Within r2SCAN, a (100)-oriented surface of Ta$_4$NbC$_5$ (C2/m) (4.6 Å thick film) is found to have a density of states within about 0.2 eV of the Fermi level of 0.371 states/eV per atom.

PdAuSn2 (P-3m1) was studied in PBEsol, where its density of states within about 0.2 eV of the Fermi level equals 0.337 states/eV per atom and its mean Fermi velocity equals 9.896 10⁵ m/s.

Within PBE, a (100)-oriented surface of RhNiAs (P4/nmm) (7.1 Å thick film) is found to have a density of states within about 0.2 eV of the Fermi level of 0.610 states/eV per atom.

Within PBE, TiVMnFe (P4mm) (remark: doubtful) is found to have a density of states within about 0.2 eV of the Fermi level of 0.286 states/eV per atom.

A (11$\bar{2}$0)-oriented surface of Si$_2$CGe (R3m) (5.0 Å thick film) was studied in PBE+D3(BJ) (remark: doubtful), where its density of states within about 0.2 eV of the Fermi level equals 0.313 states/eV per atom.

A (111)-oriented surface of ThTl$_3$ (Pm$\bar{3}$m) (5.5 Å thick film) was studied in PBEsol, where its density of states within about 0.2 eV of the Fermi level equals 1.025 states/eV per atom.

A (110)-oriented surface of ScHfCu$_2$ (P4/mmm) (6.8 Å thick film) was studied in PBE, where its density of states within about 0.2 eV of the Fermi level equals 1.174 states/eV per atom.

A (110)-oriented surface of NbRuCoAl (P4mm) (8.7 Å thick film) was studied in LDA (VWN) (remark: doubtful), where its density of states within about 0.2 eV of the Fermi level equals 0.492 states/eV per atom.

A film, in (11$\bar{2}$0) orientation, of AsP (~9 Å thick, outermost As replaced by Sb) was studied in r2SCAN (remark: doubtful: the cells may differ in a second way, such as a distortion that only some of them made, so their differences needn't come from the stated change), where its density of states within about 0.2 eV of the Fermi level equals 0.102 states/eV per atom.

Within r2SCAN+rVV10, YbSi (Cmcm) is found to have a density of states within about 0.2 eV of the Fermi level of 0.329 states/eV per atom and a mean Fermi velocity of 3.853 10⁵ m/s.

A (100)-oriented surface of RuCoSi$_2$ (P2$_1$) (9.1 Å thick film) was studied in PBEsol, where its density of states within about 0.2 eV of the Fermi level equals 0.479 states/eV per atom.

Within PBE, SrNi$_2$As$_2$ (I4/mmm) is found to have a density of states within about 0.2 eV of the Fermi level of 0.647 states/eV per atom.

Within r2SCAN+D3(BJ), a two-dimensional crystal of Mo2 Re1 S3 Se3 (Cm) (2 layers) (remark: doubtful: the average over energy may be far from the value at the Fermi level itself, and can even change the other way) is found to have a density of states within about 0.2 eV of the Fermi level of 0.533 states/eV per atom.

TiMoS$_4$ (Pm) was studied in LDA, where its density of states within about 0.2 eV of the Fermi level equals 0.572 states/eV per atom.

The (100) surface of GaAl (Cmmm) (14.2 Å film) was studied in PBEsol, where its density of states within about 0.2 eV of the Fermi level equals 0.383 states/eV per atom.

The (010) surface of ZrTiGe2 (Amm2) (3.9 Å film) was studied in PBEsol, where its density of states within about 0.2 eV of the Fermi level equals 1.228 states/eV per atom.

Within PBEsol, a (110)-oriented surface of half-Heusler MnPtSb (4.4 Å thick film) is found to have a density of states within about 0.2 eV of the Fermi level of 0.718 states/eV per atom, a spin polarisation near the Fermi level of 40.88 % and a largest spin moment on one atom of 4.295 μB.

Within PBE, a (010)-oriented surface of HfTiSi$_4$ (Amm2) (3.6 Å thick film) is found to have a density of states within about 0.2 eV of the Fermi level of 0.935 states/eV per atom.

W$_5$Mo (Cmmm) was studied in PBE, where its density of states within about 0.2 eV of the Fermi level equals 0.496 states/eV per atom.

A (111)-oriented surface of YSn$_3$ (Pm$\bar{3}$m) (8.0 Å thick film) was studied in PBEsol (remark: doubtful), where its density of states within about 0.2 eV of the Fermi level equals 0.355 states/eV per atom.

Within RPBE, a (0001)-oriented surface of hexagonal NbSi$_2$ (6.6 Å thick film) is found to have a density of states within about 0.2 eV of the Fermi level of 0.928 states/eV per atom.

Within r2SCAN, Heusler VMn$_2$Al (Fm$\bar{3}$m) (remark: doubtful) is found to have a density of states within about 0.2 eV of the Fermi level of 0.397 states/eV per atom, a mean Fermi velocity of 4.435 10⁵ m/s, a spin polarisation near the Fermi level of 17.80 % and a largest spin moment on one atom of 3.286 μB. Experiment gives it an ordered moment of 1.5 μB (for Mn, give or take 0.3, by neutron diffraction).

Within LDA, a (11$\bar{2}$0)-oriented surface of Si$_3$CGe$_2$ (P3m1) (7.3 Å thick film) is found to have a density of states within about 0.2 eV of the Fermi level of 0.232 states/eV per atom.

Within LDA (VWN), the (010) surface of TiSi (Cmmm) (16.5 Å film) is found to have a density of states within about 0.2 eV of the Fermi level of 0.652 states/eV per atom.